First-principles data

1. LiGaS2 (Pna2_1, orthorhombic): revPBE lattice constant a 6.661 Å, lattice constant b 8.024 Å, lattice constant c 6.364 Å; vs lab value: a = 6.519, b = 7.872, c = 6.238 Å (diffraction, on the paper's own axes)